EAM (force field) predicts that orthorhombic AuPt2 in Immm has a volume of 16 Å³ per atom.
SevenNet-0 (machine-learned potential) gives hexagonal Al2C in P63/mmc a volume of 13 Å³ per atom.
MEAM (force field) gives cubic CoMn in Pm-3m (+1.2% isotropic strain within the (110) plane) a volume of 12 Å³ per atom.
r2SCAN+D3(BJ) gives MoVS2Se2 in P-6m2 a volume of 19 Å³ per atom.
r2SCAN gives tetragonal In4SbPBi2 in I-4 a volume of 34 Å³ per atom.
PBEsol predicts that monoclinic Ca4Zn2SbAsBi2 in Cm has a volume of 27 Å³ per atom.
Experimentally, unstrained TiTe2 (P-3m1) has a volume of 26.76 Å³/atom (diffraction). rVV10 predicts that hexagonal TiTe2 in P63mc (+4.5% isotropic strain within the (0001) plane) has a volume of 30 Å³ per atom.
optB88-vdW predicts that orthorhombic TiGe in Cmcm has a volume of 16 Å³ per atom.